Calculated properties

* cinnabar HgTe: GGA-PBEsol (remark: without LO-TO splitting) highest optical phonon frequency at Γ 165 1/cm; vs expt.: HgTe (zinc blende, F-43m): highest zone-centre phonon 116 cm⁻¹ (film, 1.5 K, resonant Raman scattering)
* Mo₃Nb₂S₁₂V, 2D sheet: MS2 DOS near EF (about ±0.2 eV) 0.431 states/eV per atom
* MgCd2HgSe4 (Pmm2): GGA-PBE Debye temperature (elastic) 180.3 K
* triclinic O₈P₄Zr₇ (P1̄): r²SCAN lattice constant a 6.482 Å, cell length b 6.739 Å, c 7.793 Å, volumetric mass density 4.818 g/cc, mean nearest-neighbour (NN) spacing 2.202 Å, d_min(P–first shell) 2.554 Å